Computed values

RhPd2Sn [P4/mmm]; PBEsol+SOC; electronic density of states near the Fermi level (within about 0.2 eV) 0.989 states/eV per atom
Ba2Fe2OSe2F2 [I4/mmm]; DFT (r2SCAN); a-axis length 4.173 Å; lattice parameter c 19.73 Å; density 5.781 g cm⁻³; mean nearest-neighbour distance 2.466 Å; vs experimental value: a = 4.195, c = 19.522 Å (293 K, X-ray diffraction)
AlN [F-43m], -2% uniaxial strain along [110]; DFT (PBEsol); computed electronic band gap 3.03 eV; vs experimental value: unstrained AlN (zincblende, F-43m): band gap 5.34 eV
CaMg7Se8 [F-43m]; MS2 (remark: doubtful: it includes the strain energy of another functional's geometry); formation energy referenced to the F-43m phases of MgSe and CaSe 21.76 meV atom⁻¹
SrMgPtGe2 [I-4m2], +1.5% biaxial strain in the (001) plane; WC; electronic density of states near the Fermi level (within about 0.2 eV) 0.365 states/eV per atom
Rb2LiTlCl6 [Fm-3m]; DFT (PBEsol) (remark: without LO-TO splitting); highest-frequency Γ mode without LO–TO splitting 275 1/cm
NiCu2Zn [P4/mmm]; DFT (PBEsol); electronic density of states near the Fermi level (within about 0.2 eV) 0.282 states/eV per atom; isotropic shear modulus μ (Hill approximation) 72.86 GPa; Young's modulus E in the Hill approximation 191.0 GPa; C11 220.6 GPa; C12 146.2 GPa; C13 138.6 GPa
MgPbSe2 [Pmn2_1]; DFT (r2SCAN) (remark: without LO-TO splitting); highest-frequency Γ mode without LO–TO splitting 260 1/cm